- CdPbGeO₄ in Pmc2₁, under biaxial strain of -0.8% in the (100) plane: r2SCAN first-shell Ge bond distance (max.) 2.024 Å, perpendicular strain ε_⊥ along the (100) normal 0.585 %
- Pb₂BiNbO₆ in P4/mmm: r2SCAN+rVV10 (remark: doubtful: it includes the strain energy of another functional's geometry) formation energy per atom -1.64 eV per atom
- SnSe₂ in I4̄2d, -1.5% [110] uniaxial strain: r2SCAN volume per atom 32.2 A^3/atom [expt.: unstrained SnSe2 (P-3m1): volume = 25.64 Å³/atom (diffraction)]
- Ti₃MoCN₃ in R3m: PBEsol average DOS within approximately ±0.2 eV of the Fermi level 0.414 states/eV per atom, Voigt–Reuss–Hill shear modulus 190.8 GPa, Hill-averaged Young's modulus 473.9 GPa, stiffness matrix element C11 557.1 GPa, stiffness matrix element C12 168.3 GPa, stiffness matrix element C13 194.5 GPa
- ordered V₃W₀.₅Mo₀.₅ in Amm2: PBEsol bulk elastic modulus 222 GPa
- ScInS₂ in R3̄m: MACE-MPA-0+D3(BJ) (machine-learned potential) stiffness matrix element C44 22.87 GPa, Poisson's ratio (Hill) 0.250, aggregate compressional wave velocity V_P 4.478 km s⁻¹, aggregate shear-wave velocity V_S 2.585 km s⁻¹, Debye temperature (elastic) 306.0 K
- AlB₃N₄ in P4̄m2, under 12 GPa: GFN1-xTB (tight binding) volume per atom 6.9 A^3/atom
- Ga₇N₂P₄As in R3m: PBEsol stiffness matrix element C44 46.46 GPa, Poisson's ratio (Hill) 0.279, empirical-model Hv 7.282 GPa, aggregate compressional wave velocity V_P 5.758 km s⁻¹, aggregate shear-wave velocity V_S 3.188 km s⁻¹, Debye temperature (elastic) 404.5 K
- TaRuNiCu in I4̄m2: r2SCAN+rVV10 formation energy per atom -0.17 eV per atom
- TiGe in P2₁3: r2SCAN volume per atom 16.3 A^3/atom
- TiRh₂Ge₂ in I4/mmm, under biaxial strain of +3% in the (001) plane: LDA average DOS within approximately ±0.2 eV of the Fermi level 0.753 states/eV per atom
- ZrIr₂In in I4/mmm: HISS calculated band gap 0.00 eV
- Y₄Ru₃Pd in P4/mmm: PET-OMat-S (machine-learned potential) stiffness matrix element C44 32.47 GPa, Poisson's ratio (Hill) 0.333, aggregate compressional wave velocity V_P 4.461 km s⁻¹, aggregate shear-wave velocity V_S 2.232 km s⁻¹, Debye temperature (elastic) 274.0 K
- GaAl2NP2 in P3m1, +0.5% biaxial strain in the (0001) plane: r2SCANh calculated minimum direct band gap 1.039 eV
- wurtzite SiC, +4.5% shear, axes [11̄00] and [112̄0]: Tersoff (force field) strain-induced change in total energy 11.94 meV per atom, shearing stress 8.195 GPa
- PNO₂F₆ in Cmmm, under 1.5 GPa: rVV10 volume per atom 11.1 A^3/atom
- KHI₂ in I4/mcm: PBEsol volume per atom 33.6 A^3/atom
- HgZn₃Se₂Te₂ in R3m, +2% [11̄00] uniaxial strain: CAM-B3LYP+SOC volume per atom 27.8 A^3/atom
- MgZn3Se4 in P-43m: MACE-MPA-0+D3(BJ) (machine-learned potential) aggregate compressional wave velocity V_P 4.401 km s⁻¹, aggregate shear-wave velocity V_S 2.219 km s⁻¹, Debye temperature (elastic) 258.2 K
- Ba₂Bi₂O₅ in Ima2: vdW-DF2 calculated band gap 1.21 eV
- ordered In₀.₂Ga₀.₈Sb in Imm2: r2SCANh calculated minimum direct band gap 0.616 eV
- RhCu₅ in P4/mmm: r2SCAN bulk resistivity at room temperature 7.1 μΩ·cm
- Ba₂LaBiO₆ in C2/m, under uniaxial strain of -4.5% in the [010] direction, other dimensions fixed: HSE06 calculated minimum direct band gap 4.149 eV, strain-induced change in total energy 21.27 meV per atom, uniaxial stress σ (positive in tension) -9.322 GPa [expt.: unstrained Ba2LaBiO6 (monoclinic double perovskite, C2/m): optical gap = 1.77 eV (powder, diffuse reflectance)]
- La₃As₂O in Immm: r2SCAN lowest optical-branch frequency at the BZ center (negative for an imaginary mode) -99.58 1/cm